Relaxed structures from a DFT study of Sb on Si's site in ZrSiO4 (I41/amd)

They can include metastable forms and reference structures, such as a clean host or a free molecule. Learned potentials proposed many of the starting structures, and made any amorphous part.

A periodic cell (O64SbSi15Zr16, charge +1), relaxed in r2SCAN with forces of up to 0.15 eV/Å left:
96
Lattice="6.6226 -6.6226 5.988 6.6226 6.6226 5.988 -6.6226 -6.6226 5.988" pbc="T T T"
O -1.213 -1.61 2.662
O 1.212 -1.607 2.662
Si 0 -1.642 3.744
Zr 3.396 1.655 3.785
O 3.312 -2.872 4.168
O 3.331 -0.429 4.174
O 0 -2.873 4.802
O -0.003 -0.424 4.826
Zr 0 -4.968 5.241
Si 3.315 -1.652 5.239
O -4.547 -4.969 5.657
O -2.095 -4.966 5.676
O 2.096 -4.968 5.676
O 4.547 -4.965 5.657
O 2.11 1.656 5.739
O 4.558 1.656 5.686
O 2.096 -1.654 6.311
O 4.538 -1.639 6.307
Si -3.325 -4.968 6.735
Si 3.326 -4.967 6.736
Zr 0 -1.676 6.724
Zr 6.623 -1.568 6.695
Zr 6.622 4.886 6.695
Si 3.344 1.656 6.774
O 6.617 -6.268 6.937
O 6.627 -3.659 6.937
O 0.001 -6.184 7.144
O 0.001 -3.752 7.143
O 6.624 0.452 7.176
O 6.624 2.865 7.177
O -3.354 -6.181 7.817
O 3.356 -6.18 7.817
O -3.36 -3.756 7.819
O 3.358 -3.755 7.818
O 3.354 0.432 7.835
O 3.355 2.879 7.836
Zr -3.313 -8.275 8.236
Zr 3.313 -8.276 8.233
Si 0.001 -4.968 8.211
Sb 6.626 -4.963 8.234
Zr 3.314 -1.658 8.235
Si 6.623 1.658 8.257
O -1.223 -8.237 8.631
O 1.223 -8.237 8.632
O -1.223 -1.7 8.633
O 1.223 -1.699 8.633
O 5.41 -1.701 8.649
O 7.835 -1.7 8.649
O -1.205 -4.966 9.292
O 1.207 -4.967 9.292
O 5.407 1.656 9.324
O 7.839 1.655 9.324
O 5.32 -4.97 9.53
O 7.929 -4.983 9.532
Si 0 -8.247 9.694
Si 0 -1.688 9.695
Si 6.623 -1.67 9.731
Zr 3.33 1.655 9.744
Zr 9.917 1.655 9.745
Zr 3.228 -4.968 9.771
O 3.31 -9.495 10.157
O 3.295 -7.052 10.161
O 3.294 -2.883 10.161
O 9.95 -2.883 10.161
O 3.309 -0.44 10.158
O 9.937 -0.44 10.157
O -0.001 -9.48 10.73
O 0 -0.453 10.729
O 0 -7.032 10.781
O 0 -2.902 10.783
O 6.624 -2.894 10.807
O 6.622 -0.442 10.792
Zr -0.001 -11.59 11.091
Si 3.308 -8.275 11.228
Zr 0.001 -4.967 11.229
Si 3.308 -1.66 11.228
Si 9.938 -1.66 11.228
Zr 6.624 -4.969 11.364
O 2.066 -4.967 11.673
O 4.514 -4.968 11.726
O 2.085 -8.26 12.295
O 4.527 -8.278 12.3
O 2.085 -1.672 12.296
O 4.527 -1.66 12.298
O 8.718 -1.659 12.298
O 11.161 -1.673 12.295
Zr 6.624 -1.639 12.711
Si 3.28 -4.968 12.761
O 6.623 -6.202 13.177
O 6.623 -3.735 13.175
O 3.269 -6.191 13.823
O 3.269 -3.744 13.823
Zr 3.308 -8.282 14.223
Si 6.623 -4.968 14.221
O 5.39 -4.968 15.266
O 7.856 -4.967 15.267

A periodic cell (O64SbSi15Zr16, charge -1), relaxed in r2SCAN with forces of up to 0.24 eV/Å left:
96
Lattice="6.6226 -6.6226 5.988 6.6226 6.6226 5.988 -6.6226 -6.6226 5.988" pbc="T T T"
O 1.189 -1.672 2.615
O -1.241 -1.643 2.683
Si -0.002 -1.64 3.725
Zr 3.341 1.704 3.849
O 3.261 -2.833 4.131
O 3.29 -0.411 4.181
O 0 -2.857 4.804
O 0.073 -0.408 4.789
Zr -0.016 -4.952 5.238
Si 3.31 -1.643 5.235
O 4.438 -4.799 5.559
O -4.562 -5.041 5.693
O -2.113 -4.968 5.676
O 2.05 -4.958 5.685
O 4.567 1.66 5.701
O 2.128 1.566 5.819
O 2.108 -1.661 6.317
O 4.541 -1.665 6.291
Zr 6.576 4.936 6.633
O 6.037 -6.329 6.745
Si 3.31 -4.95 6.717
Zr 6.631 -1.739 6.737
Zr 0.011 -1.647 6.702
Si -3.329 -4.967 6.757
Si 3.375 1.63 6.809
O 6.639 -3.793 7.053
O -0.008 -3.744 7.149
O 6.608 2.842 7.149
O -0.016 -6.171 7.16
O 6.632 0.399 7.182
O 3.339 -6.197 7.759
O 3.347 -3.762 7.822
O -3.325 -3.726 7.797
O -3.289 -6.159 7.866
O 3.412 0.41 7.868
O 3.338 2.857 7.865
Zr -3.336 -8.258 8.23
Zr 3.31 -8.286 8.232
Sb 7.004 -5.342 8.234
Si 0.023 -4.954 8.237
Zr 3.334 -1.678 8.234
Si 6.61 1.634 8.232
O 1.214 -8.255 8.644
O 1.245 -1.752 8.601
O -1.203 -1.683 8.603
O 5.415 -1.689 8.646
O -1.233 -8.258 8.665
O 7.852 -1.682 8.708
O -1.185 -4.952 9.321
O 1.259 -4.978 9.285
O 5.398 1.665 9.319
O 7.828 1.67 9.308
O 5.454 -4.99 9.414
Si 0 -8.274 9.721
Zr 3.399 -4.975 9.734
O 7.988 -4.389 9.73
Si 0.025 -1.719 9.66
Si 6.605 -1.653 9.75
Zr 9.897 1.687 9.72
Zr 3.303 1.644 9.767
O 3.298 -7.061 10.143
O 10.057 -2.826 10.138
O 3.281 -9.505 10.179
O 3.32 -2.884 10.175
O 3.315 -0.453 10.152
O 9.948 -0.403 10.186
O 0.084 -0.473 10.653
O 0.002 -9.507 10.76
O 0.008 -7.07 10.806
O -0.004 -2.91 10.767
O 6.612 -0.395 10.784
O 6.457 -2.784 10.905
Zr -0.086 -11.627 11.163
Si 3.303 -8.27 11.227
Zr 0.041 -5.003 11.228
Si 3.297 -1.656 11.234
Si 9.925 -1.647 11.228
Zr 6.662 -4.883 11.292
O 2.103 -4.976 11.65
O 4.542 -4.967 11.693
O 2.094 -8.265 12.311
O 4.537 -8.251 12.276
O 11.106 -1.781 12.317
O 8.682 -1.668 12.271
O 2.065 -1.633 12.286
O 4.491 -1.608 12.335
Si 3.308 -4.967 12.733
Zr 6.59 -1.621 12.732
O 6.629 -6.199 13.164
O 6.629 -3.728 13.185
O 3.291 -6.182 13.81
O 3.291 -3.735 13.79
Zr 3.317 -8.276 14.223
Si 6.631 -4.975 14.22
O 5.386 -4.972 15.258
O 7.853 -4.976 15.278

A periodic cell (O64SbSi15Zr16, charge -3), relaxed in r2SCAN with forces of up to 0.32 eV/Å left:
96
Lattice="6.6226 -6.6226 5.988 6.6226 6.6226 5.988 -6.6226 -6.6226 5.988" pbc="T T T"
O -1.216 -1.629 2.65
O 1.219 -1.73 2.699
O 1.399 0.64 3.739
Si -0.021 -1.661 3.756
Zr 3.286 1.587 3.76
O 3.313 -2.902 4.189
O 3.573 -0.495 4.157
O -0.004 -2.928 4.791
O -0.273 -0.573 4.929
Zr -0.041 -4.973 5.242
Si 3.333 -1.665 5.233
O 4.473 -5.032 5.605
O -4.519 -4.884 5.62
O -2.127 -4.987 5.651
O 2.061 -4.962 5.669
O 4.561 1.661 5.697
O 2.121 1.822 5.701
O 2.073 -1.613 6.255
O 4.507 -1.632 6.339
Si 3.3 -4.967 6.726
Zr -0.034 -1.648 6.73
Zr 6.595 -1.632 6.665
Si -3.356 -4.928 6.784
Si 3.328 1.706 6.75
Zr 6.634 5.085 6.752
O 6.349 -3.629 6.892
O -0.012 -6.182 7.15
O 6.709 -6.14 7.087
O -0.015 -3.746 7.167
O 6.62 0.467 7.154
O 6.616 2.91 7.162
O -3.195 -6.226 7.767
O 3.282 -6.191 7.782
O -2.993 -3.684 7.78
O 3.317 -3.724 7.765
O 3.292 0.461 7.8
O 3.361 2.908 7.84
Zr -3.303 -8.264 8.231
Zr 3.326 -8.246 8.234
Si 0 -4.972 8.24
Zr 3.312 -1.645 8.221
Si 6.617 1.688 8.222
Sb 7.364 -4.612 8.363
O -1.198 -8.269 8.604
O 1.245 -8.216 8.628
O 7.823 -1.66 8.634
O 1.235 -1.671 8.652
O -1.209 -1.618 8.664
O 5.385 -1.615 8.656
O -1.2 -5.001 9.333
O 1.229 -4.954 9.291
O 5.395 1.657 9.296
O 7.836 1.659 9.295
O 5.306 -5.171 9.382
Si 0.014 -8.231 9.675
Zr 3.418 -4.964 9.748
Si 6.603 -1.655 9.723
Si 0.016 -1.641 9.722
Zr 9.915 1.646 9.722
Zr 3.3 1.674 9.745
O 3.319 -2.852 10.141
O 9.932 -2.881 10.133
O 9.909 -0.454 10.141
O 3.347 -9.48 10.155
O 3.257 -7.063 10.171
O 3.294 -0.425 10.151
O 0.01 -9.469 10.687
O 0.007 -7.037 10.779
O 0.003 -2.851 10.793
O 0.012 -0.415 10.772
O 6.641 -0.408 10.771
O 6.539 -2.803 10.863
Zr 6.627 -5.029 11.048
Zr -0.041 -11.556 11.224
Si 3.301 -8.275 11.235
Zr 0.016 -4.926 11.216
Si 9.932 -1.671 11.215
Si 3.309 -1.646 11.221
O 2.075 -4.947 11.678
O 4.527 -4.944 11.714
O 2.074 -8.328 12.295
O 4.49 -8.259 12.335
O 4.52 -1.652 12.292
O 8.722 -1.663 12.288
O 2.092 -1.647 12.293
O 11.158 -1.644 12.275
Si 3.298 -4.954 12.738
Zr 6.616 -1.679 12.7
O 6.674 -6.212 13.173
O 6.632 -3.721 13.172
O 3.275 -6.186 13.799
O 3.292 -3.739 13.816
Zr 3.327 -8.29 14.218
Si 6.631 -4.963 14.195
O 5.388 -4.981 15.258
O 7.844 -4.952 15.282

A periodic cell (O64SbSi15Zr16, charge -3, atomic moments summing to 1.4 μB), relaxed in r2SCAN with forces of up to 0.17 eV/Å left:
96
Lattice="6.6226 -6.6226 5.988 6.6226 6.6226 5.988 -6.6226 -6.6226 5.988" pbc="T T T"
O 1.224 -1.72 2.695
O -1.208 -1.617 2.655
Si -0.012 -1.637 3.76
O 1.288 0.645 3.768
Zr 3.28 1.59 3.783
O 3.486 -0.53 4.127
O 3.318 -2.931 4.194
O 0.014 -2.918 4.784
O -0.322 -0.58 4.959
Zr 0.001 -4.969 5.229
Si 3.306 -1.68 5.225
O -2.088 -4.992 5.636
O 4.476 -5.049 5.595
O -4.509 -4.891 5.649
O 2.074 -4.971 5.678
O 4.569 1.677 5.715
O 2.111 1.797 5.761
O 2.056 -1.626 6.258
O 4.484 -1.599 6.327
Zr 6.584 -1.639 6.646
Si 3.319 -4.968 6.726
Si -3.296 -4.949 6.739
Zr -0.044 -1.673 6.742
Zr 6.635 5.07 6.73
Si 3.346 1.706 6.77
O 6.269 -3.604 6.85
O 0.003 -6.178 7.143
O 6.658 -6.164 7.056
O 0.003 -3.753 7.149
O 6.619 0.463 7.148
O 6.624 2.911 7.162
O -3.279 -6.211 7.758
O 3.33 -6.179 7.798
O -3.128 -3.712 7.763
O 3.338 -3.723 7.763
O 3.309 0.463 7.821
O 3.377 2.914 7.854
Zr -3.307 -8.276 8.237
Zr 3.337 -8.242 8.231
Si 0.029 -4.968 8.236
Zr 3.308 -1.641 8.216
Si 6.62 1.683 8.211
Sb 7.276 -4.631 8.389
O -1.199 -8.251 8.591
O 1.253 -8.199 8.62
O 1.232 -1.678 8.647
O 7.814 -1.659 8.625
O -1.215 -1.64 8.658
O 5.373 -1.622 8.668
O -1.169 -4.954 9.315
O 1.266 -4.959 9.279
O 5.406 1.656 9.294
O 7.838 1.652 9.291
O 5.393 -5.056 9.389
Si 0.016 -8.221 9.66
Zr 3.427 -4.954 9.743
Si 6.605 -1.662 9.718
Si 0.013 -1.648 9.716
Zr 9.923 1.635 9.716
Zr 3.31 1.675 9.735
O 3.319 -2.853 10.14
O 9.95 -2.847 10.138
O 9.91 -0.435 10.142
O 3.342 -9.478 10.157
O 3.298 -7.056 10.172
O 3.287 -0.42 10.158
O 0.027 -9.468 10.656
O 0.017 -0.414 10.75
O -0.004 -7.031 10.764
O 0.016 -2.853 10.792
O 6.586 -2.831 10.844
O 6.644 -0.423 10.774
Zr -0.046 -11.55 11.227
Si 3.299 -8.273 11.238
Zr 6.652 -5.058 11.194
Zr 0.011 -4.928 11.21
Si 9.942 -1.653 11.215
Si 3.31 -1.646 11.22
O 4.527 -4.96 11.705
O 2.084 -4.947 11.661
O 2.061 -8.306 12.281
O 2.099 -1.658 12.296
O 4.529 -1.646 12.281
O 8.732 -1.645 12.293
O 11.161 -1.634 12.284
O 4.476 -8.304 12.35
Si 3.295 -4.966 12.733
Zr 6.63 -1.666 12.697
O 6.67 -6.207 13.189
O 6.627 -3.719 13.185
O 3.279 -6.197 13.793
O 3.301 -3.747 13.807
Zr 3.302 -8.308 14.231
Si 6.639 -4.957 14.218
O 5.395 -4.981 15.266
O 7.86 -4.946 15.287

A periodic cell (O64SbSi15Zr16, charge -2, atomic moments summing to 0.6 μB), relaxed in r2SCAN with forces of up to 0.21 eV/Å left:
96
Lattice="6.6226 -6.6226 5.988 6.6226 6.6226 5.988 -6.6226 -6.6226 5.988" pbc="T T T"
O -1.209 -1.632 2.657
O 1.233 -1.634 2.724
Si -0.019 -1.664 3.76
O 1.371 0.967 3.768
Zr 3.333 1.602 3.817
O 3.322 -2.906 4.19
O 3.475 -0.488 4.15
O -0.003 -2.931 4.786
O -0.196 -0.554 4.928
Zr -0.019 -4.993 5.237
Si 3.312 -1.667 5.235
O 4.448 -5.096 5.563
O -4.53 -4.9 5.647
O -2.107 -4.986 5.669
O 2.055 -4.978 5.677
O 4.564 1.653 5.688
O 2.131 1.789 5.796
O 2.063 -1.635 6.268
O 4.492 -1.556 6.326
Zr 6.583 -1.628 6.638
Si 3.312 -4.981 6.715
Zr -0.029 -1.69 6.739
Zr 6.635 5.085 6.737
Si -3.335 -4.956 6.756
O 6.118 -3.603 6.768
Si 3.371 1.691 6.793
O -0.001 -6.189 7.145
O 6.612 -6.141 7.059
O 6.609 0.476 7.138
O -0.007 -3.761 7.16
O 6.631 2.915 7.177
O -3.295 -6.202 7.796
O 3.338 -6.183 7.8
O -3.179 -3.739 7.827
O 3.343 -3.736 7.755
O 3.331 0.453 7.838
O 3.418 2.903 7.863
Zr -3.303 -8.271 8.228
Zr 3.338 -8.253 8.234
Si 0.028 -4.98 8.236
Zr 3.319 -1.653 8.224
Si 6.617 1.681 8.224
Sb 7.128 -4.545 8.271
O -1.2 -8.247 8.602
O 1.253 -8.192 8.606
O 1.227 -1.681 8.64
O 7.83 -1.6 8.612
O -1.22 -1.657 8.661
O 5.386 -1.642 8.661
O -1.181 -4.988 9.318
O 1.264 -4.963 9.281
O 5.406 1.64 9.311
O 7.837 1.641 9.298
O 5.438 -5.048 9.4
Si 0.027 -8.217 9.658
Zr 3.439 -4.963 9.73
Si 0.012 -1.657 9.717
Si 6.624 -1.69 9.706
Zr 9.911 1.63 9.721
Zr 3.307 1.668 9.757
O 3.322 -2.866 10.143
O 9.904 -2.895 10.15
O 9.906 -0.471 10.125
O 3.33 -9.485 10.152
O 3.309 -7.057 10.172
O 3.288 -0.431 10.161
O 0.066 -9.464 10.648
O 0.004 -7.027 10.767
O 0.012 -2.863 10.793
O 6.652 -2.87 10.829
O 6.63 -0.454 10.78
O 0.016 -0.424 10.754
Zr -0.064 -11.552 11.195
Si 3.303 -8.28 11.231
Zr 6.654 -5.054 11.247
Zr 0.044 -4.923 11.214
Si 3.31 -1.656 11.222
Si 9.935 -1.672 11.216
O 2.099 -4.952 11.658
O 4.538 -4.966 11.701
O 2.07 -8.309 12.283
O 4.495 -8.308 12.332
O 2.1 -1.658 12.303
O 4.534 -1.663 12.281
O 8.734 -1.654 12.299
O 11.163 -1.659 12.271
Si 3.307 -4.961 12.734
Zr 6.631 -1.668 12.693
O 6.65 -6.206 13.175
O 6.622 -3.735 13.17
O 3.293 -6.194 13.791
O 3.296 -3.746 13.811
Zr 3.303 -8.295 14.213
Si 6.635 -4.962 14.217
O 5.392 -4.978 15.26
O 7.859 -4.957 15.272

A periodic cell (O64SbSi15Zr16, atomic moments summing to 0.8 μB), relaxed in r2SCAN with forces of up to 0.18 eV/Å left:
96
Lattice="6.6226 -6.6226 5.988 6.6226 6.6226 5.988 -6.6226 -6.6226 5.988" pbc="T T T"
O 0.45 0.286 0.827
O -1.186 -1.6 2.617
O 1.236 -1.662 2.674
Si 0.008 -1.641 3.727
Zr 3.281 1.648 3.749
O 3.334 -2.885 4.186
O 3.325 -0.442 4.155
O -0.01 -2.859 4.801
O -0.048 -0.398 4.778
Zr 0.009 -4.963 5.236
Si 3.318 -1.653 5.238
O -4.47 -4.871 5.582
O -2.064 -4.967 5.677
O 2.112 -4.987 5.675
O 4.57 -5.018 5.689
O 4.527 1.644 5.663
O 2.091 1.653 5.709
O 4.532 -1.651 6.317
O 2.085 -1.631 6.288
Zr 6.651 4.879 6.643
Si -3.313 -4.96 6.721
Si 3.332 -4.963 6.746
Zr -0.009 -1.657 6.71
Zr 6.62 -1.699 6.727
Si 3.323 1.653 6.75
O 6.622 -3.78 7.032
O 0.005 -6.179 7.149
O 0.004 -3.749 7.144
O 6.614 0.399 7.178
O 6.624 2.831 7.158
O -3.352 -6.194 7.777
O -3.337 -3.761 7.815
O 3.306 -3.734 7.798
O 3.338 0.436 7.823
O 3.346 2.884 7.808
O 3.384 -6.159 7.854
Zr -3.31 -8.287 8.225
Zr 3.326 -8.27 8.232
Sb 6.358 -5.248 8.233
Si -0.025 -4.963 8.222
Zr 3.308 -1.658 8.233
Si 6.633 1.623 8.24
O -1.214 -8.26 8.641
O -1.235 -1.737 8.611
O 1.211 -1.696 8.609
O 7.835 -1.694 8.648
O 1.233 -8.245 8.653
O 5.401 -1.698 8.684
O -1.248 -4.985 9.284
O 1.186 -4.975 9.301
O 5.416 1.657 9.312
O 7.847 1.653 9.319
O 7.823 -4.965 9.433
O 5.263 -4.527 9.641
Si 0.003 -8.273 9.712
Si -0.013 -1.715 9.669
Si 6.635 -1.663 9.741
Zr 3.342 1.668 9.728
Zr 3.233 -4.942 9.816
Zr 9.938 1.642 9.751
O 3.354 -9.471 10.126
O 3.235 -2.855 10.147
O 9.94 -0.452 10.15
O 3.315 -7.04 10.166
O 9.927 -2.888 10.169
O 3.307 -0.424 10.168
O -0.04 -0.475 10.68
O 0.006 -9.506 10.753
O -0.008 -7.07 10.802
O 0 -2.924 10.763
O 6.631 -0.413 10.782
O 6.718 -2.82 10.88
Zr 0.062 -11.612 11.128
Si 3.313 -8.272 11.221
Zr -0.036 -5.01 11.223
Si 3.317 -1.655 11.225
Si 9.945 -1.659 11.228
Zr 6.605 -4.909 11.325
O 2.052 -4.972 11.685
O 4.499 -5.005 11.771
O 2.084 -8.293 12.281
O 4.522 -8.276 12.297
O 2.115 -1.744 12.3
O 4.547 -1.661 12.283
O 11.176 -1.656 12.284
O 8.746 -1.616 12.324
Zr 6.638 -1.63 12.721
Si 3.26 -4.983 12.781
O 6.618 -6.198 13.159
O 6.628 -3.733 13.183
O 3.236 -6.207 13.837
O 3.275 -3.761 13.842
Zr 3.3 -8.296 14.217
Si 6.619 -4.977 14.219
O 5.397 -4.977 15.278
O 7.861 -4.973 15.258

A periodic cell (O64SbSi15Zr16, charge -5), relaxed in r2SCAN with forces of up to 0.23 eV/Å left:
96
Lattice="6.6226 -6.6226 5.988 6.6226 6.6226 5.988 -6.6226 -6.6226 5.988" pbc="T T T"
O 1.242 -1.686 2.643
O -1.208 -1.637 2.636
Zr 3.268 1.587 3.619
Si 0.01 -1.681 3.701
O 3.414 -0.561 4.026
O 3.352 -2.938 4.153
O -0.004 -2.925 4.747
O -0.068 -0.526 4.827
Zr -0.005 -5.007 5.208
Si 3.32 -1.679 5.176
O 2.161 1.184 5.281
O -4.493 -4.966 5.608
O -2.086 -4.978 5.565
O 2.087 -4.981 5.639
O 4.506 -4.981 5.622
O 4.417 1.743 5.718
O 2.081 -1.674 6.226
O 4.508 -1.619 6.284
Si -3.289 -4.967 6.706
Si 3.308 -4.967 6.711
Zr 6.611 -1.732 6.696
Zr -0.018 -1.618 6.7
Si 2.97 1.732 6.675
Zr 6.631 5.029 6.68
O 6.583 -6.235 6.989
O 6.617 -3.719 7.027
O 0.005 -6.205 7.123
O -0.024 -3.758 7.123
O 6.58 0.415 7.147
O 6.607 2.878 7.162
O -3.027 -3.664 7.647
O -3.022 -6.255 7.66
O 3.289 -3.713 7.733
O 3.307 -6.198 7.76
O 3.157 0.465 7.763
O 3.512 2.895 7.831
Zr -3.257 -8.292 8.172
Zr 3.338 -8.305 8.2
Si -0.004 -4.984 8.205
Zr 3.3 -1.624 8.176
Si 6.622 1.64 8.204
Sb 7.478 -4.994 8.499
O 1.23 -8.331 8.641
O -1.207 -8.11 8.646
O -1.223 -1.677 8.63
O 1.22 -1.698 8.597
O 7.833 -1.663 8.63
O 5.388 -1.68 8.652
O -1.208 -4.978 9.305
O 1.212 -4.966 9.258
O 5.416 1.596 9.284
O 7.849 1.624 9.27
O 5.285 -4.908 9.357
Si -0.001 -8.233 9.7
Zr 3.383 -4.965 9.716
Si 0.009 -1.684 9.676
Si 6.62 -1.682 9.713
Zr 10.009 1.632 9.682
Zr 3.305 1.672 9.674
O 3.343 -9.495 10.148
O 3.263 -7.083 10.107
O 9.925 -2.858 10.107
O 3.266 -2.849 10.11
O 3.304 -0.429 10.092
O 9.938 -0.439 10.126
O -0.069 -9.467 10.736
O 0.046 -0.465 10.716
O 0.036 -7.042 10.793
O 0.001 -2.887 10.76
O 6.622 -2.853 10.839
O 6.639 -0.447 10.757
Zr -0.016 -11.603 11.201
Si 3.309 -8.269 11.199
Zr -0.135 -4.959 11.237
Zr 6.622 -5.001 11.153
Si 9.941 -1.661 11.188
Si 3.313 -1.637 11.174
O 4.437 -5.038 11.643
O 1.992 -4.973 11.663
O 11.166 -1.651 12.243
O 4.54 -1.643 12.216
O 2.093 -8.304 12.268
O 4.529 -8.211 12.256
O 2.107 -1.627 12.256
O 8.74 -1.633 12.275
Si 3.232 -4.987 12.699
Zr 6.624 -1.783 12.732
O 7.996 -4.244 12.959
O 6.552 -6.218 13.17
O 5.885 -3.584 13.345
O 3.267 -6.211 13.775
O 3.21 -3.766 13.774
Si 6.724 -4.814 14.069
Zr 3.317 -8.308 14.194
O 5.444 -5.049 15.282
O 7.816 -4.894 15.34

A periodic cell (O64SbSi15Zr16, charge -3), relaxed in r2SCAN with forces of up to 0.39 eV/Å left:
96
Lattice="6.6226 -6.6226 5.988 6.6226 6.6226 5.988 -6.6226 -6.6226 5.988" pbc="T T T"
O 1.25 -1.719 2.665
O -1.186 -1.63 2.656
Si 0.032 -1.706 3.742
Zr 3.24 1.63 3.731
O 3.319 -0.472 4.114
O 3.302 -2.91 4.159
O -0.011 -2.962 4.774
O 0.063 -0.528 4.849
Zr -0.001 -5.093 5.2
Si 3.299 -1.668 5.205
O -4.491 -4.955 5.616
O 2.09 -5.024 5.618
O 4.513 -5.023 5.644
O -2.076 -4.979 5.653
O 2.141 1.575 5.683
O 4.575 1.636 5.664
O 4.522 -1.658 6.257
O 2.087 -1.627 6.273
Si -3.304 -4.986 6.719
Si 3.296 -4.969 6.728
Zr -0.008 -1.674 6.706
Zr 6.603 -1.72 6.737
Si 3.357 1.649 6.727
Zr 6.659 4.927 6.682
O 6.76 -6.297 7.001
O 6.631 -3.763 7.036
O 0.032 -6.206 7.132
O 0.027 -3.78 7.133
O 6.653 0.412 7.123
O 6.613 2.852 7.175
O 3.152 -3.673 7.69
O -3.3 -6.226 7.756
O 3.202 -6.195 7.797
O -3.299 -3.772 7.792
O 3.328 0.447 7.816
O 3.339 2.886 7.786
Zr -3.293 -8.315 8.199
Zr 3.331 -8.251 8.242
Si 0.046 -4.986 8.225
Zr 3.309 -1.642 8.191
Si 6.623 1.604 8.207
Sb 5.988 -5.127 8.421
O -1.228 -8.272 8.645
O 7.775 -1.828 8.644
O -1.259 -1.719 8.645
O 1.19 -1.655 8.6
O 5.378 -1.521 8.565
O 1.231 -8.294 8.661
O -1.198 -5.005 9.271
O 1.264 -4.995 9.302
O 7.887 -4.938 9.334
O 5.399 1.617 9.277
O 7.837 1.578 9.289
Si -0.005 -8.298 9.708
Zr 3.531 -4.902 9.655
Si -0.015 -1.694 9.682
Zr 9.939 1.617 9.719
Zr 3.315 1.654 9.715
O 5.607 -3.541 9.8
Si 6.517 -1.992 9.753
O 3.322 -9.495 10.144
O 3.329 -7.052 10.143
O 3.156 -2.843 10.097
O 9.905 -0.476 10.129
O 9.959 -2.898 10.182
O 3.312 -0.423 10.165
O -0.013 -9.536 10.739
O 0.015 -0.469 10.729
O 0.004 -7.09 10.782
O 0.018 -2.904 10.768
O 6.478 -0.58 10.755
O 7.263 -2.787 11.06
Zr 0.032 -11.616 11.237
Si 3.314 -8.267 11.215
Zr 0.04 -5.008 11.187
Zr 6.661 -4.892 11.17
Si 3.314 -1.673 11.199
Si 9.951 -1.665 11.235
O 2.053 -4.952 11.704
O 4.519 -5.002 11.659
O 4.553 -1.761 12.246
O 2.089 -8.281 12.281
O 4.521 -8.303 12.291
O 2.121 -1.687 12.296
O 11.205 -1.661 12.268
O 8.828 -1.518 12.395
Si 3.3 -5.002 12.714
Zr 6.704 -1.683 12.703
O 6.606 -6.218 13.159
O 6.564 -3.744 13.217
O 3.296 -6.228 13.79
O 3.324 -3.792 13.81
Zr 3.242 -8.322 14.225
Si 6.606 -5.004 14.219
O 5.396 -5.028 15.304
O 7.852 -4.983 15.269

A periodic cell (O64SbSi15Zr16, charge -3, atomic moments summing to 1.4 μB), relaxed in r2SCAN with forces of up to 0.19 eV/Å left:
96
Lattice="6.6226 -6.6226 5.988 6.6226 6.6226 5.988 -6.6226 -6.6226 5.988" pbc="T T T"
O -1.179 -1.625 2.644
O 1.258 -1.719 2.669
Si 0.034 -1.702 3.735
Zr 3.249 1.628 3.749
O 3.311 -0.474 4.123
O 3.314 -2.917 4.158
O -0.016 -2.955 4.769
O 0.054 -0.515 4.84
Zr -0.012 -5.096 5.186
Si 3.301 -1.677 5.204
O 2.075 -4.994 5.634
O 4.505 -5.042 5.645
O -4.487 -4.904 5.613
O -2.076 -4.967 5.652
O 2.15 1.581 5.704
O 4.58 1.637 5.676
O 2.093 -1.665 6.277
O 4.521 -1.65 6.259
Si -3.307 -4.974 6.72
Si 3.287 -4.979 6.721
Zr -0.013 -1.683 6.694
Zr 6.597 -1.741 6.737
Si 3.366 1.66 6.743
Zr 6.661 4.939 6.657
O 6.872 -6.321 6.912
O 6.56 -3.782 7.039
O -0.008 -6.209 7.117
O 0.007 -3.785 7.124
O 6.67 0.404 7.118
O 6.646 2.841 7.159
O 3.292 -3.714 7.741
O -3.307 -6.222 7.75
O 3.237 -6.181 7.798
O -3.297 -3.768 7.798
O 3.333 0.453 7.822
O 3.349 2.9 7.791
Zr -3.293 -8.308 8.204
Zr 3.339 -8.226 8.248
Si -0.012 -4.994 8.207
Zr 3.323 -1.625 8.197
Si 6.636 1.6 8.199
Sb 6.027 -5.201 8.447
O 7.765 -1.855 8.647
O -1.262 -1.746 8.624
O 1.193 -1.688 8.581
O 5.374 -1.5 8.57
O -1.23 -8.273 8.651
O 1.232 -8.288 8.661
O -1.233 -4.998 9.27
O 1.199 -5.028 9.28
O 5.41 1.623 9.267
O 7.844 1.573 9.288
O 7.908 -4.908 9.366
Si -0.004 -8.302 9.71
Zr 3.319 -4.847 9.739
O 5.619 -3.568 9.733
Si -0.017 -1.722 9.658
Zr 9.942 1.618 9.72
Zr 3.32 1.681 9.714
Si 6.503 -2.014 9.75
O 3.329 -9.486 10.141
O 3.156 -2.767 10.092
O 9.896 -0.472 10.126
O 3.309 -7.054 10.151
O 9.955 -2.894 10.192
O 3.309 -0.372 10.181
O -0.006 -9.538 10.743
O 6.485 -0.587 10.747
O -0.003 -0.485 10.678
O -0.001 -7.09 10.781
O 0.026 -2.924 10.753
O 7.231 -2.795 11.077
Zr 0.032 -11.638 11.236
Si 3.305 -8.265 11.217
Zr 0.019 -5.019 11.198
Zr 6.689 -4.874 11.23
Si 9.951 -1.657 11.237
Si 3.321 -1.622 11.207
O 2.09 -4.967 11.674
O 4.545 -5.008 11.658
O 2.083 -8.296 12.289
O 4.515 -8.3 12.29
O 2.134 -1.692 12.301
O 4.558 -1.741 12.251
O 11.207 -1.647 12.263
O 8.824 -1.508 12.394
Si 3.329 -5.009 12.714
Zr 6.701 -1.677 12.715
O 6.618 -6.226 13.169
O 6.567 -3.743 13.237
O 3.299 -6.232 13.787
O 3.329 -3.795 13.802
Zr 3.237 -8.331 14.228
Si 6.611 -5.01 14.23
O 5.391 -5.034 15.3
O 7.856 -4.985 15.275
